Simulation summary

Formula & Space group & Case & Method & Volume [Å³ per atom] & observed \\
\hline
Sr4S3Se & Pm-3m & - & SCAN+rVV10 & 28.1 & - \\
Ir₂CuZn & P4mm, No. 99 & - & optB88-vdW & 14.0 & - \\
CaZnGa2 & Cmcm & - & PBEsol & 18.8 & - \\
SrMg₅Sb₄ & P3̄m1, No. 164 & - & r2SCAN & 28.3 & - \\
In₄Se₃S & R3m, No. 160 & at 1 GPa & r2SCAN+D3(BJ) & 27.8 & - \\
antimony oxybromide & P4/nmm, No. 129 & - & rev-vdW-DF2 & 20.0 & - \\
VWRhPt & Pmmm, No. 47 & - & BEEF-vdW & 14.7 & - \\
Li2Sr2PAs & P-6m2 & - & MACE-MPA-0 (machine-learned potential) & 23.1 & - \\
TaMo₅ & C2/m, No. 12 & - & PBEsol & 15.7 & - \\
NiAs-type barium oxide & P6₃/mmc, No. 194 & +1% biaxial strain in the (10-10) plane & PBEsol & 20.1 & - \\
TiZrMo₂Si₂ & I4mm, No. 107 & - & r2SCAN+SOC & 16.4 & - \\
Lu₂ScCo₃C₆ & C2, No. 5 & - & r2SCAN & 11.0 & - \\
Ti3Rh & Pm-3n & - & r2SCAN & 15.7 & - \\
β-strontium cyanamide & R3̄m, No. 166 & - & PBEsol & 16.9 & volume = 17.12 Å³/atom (293 K, diffraction) \\
Ca₂SSe & R3̄m, No. 166 & +0.75% biaxial strain in the (0001) plane & rSCAN & 24.8 & - \\
Cd₅S₂SeTe₂ & I4̄m2, No. 119 & - & r2SCAN & 29.8 & - \\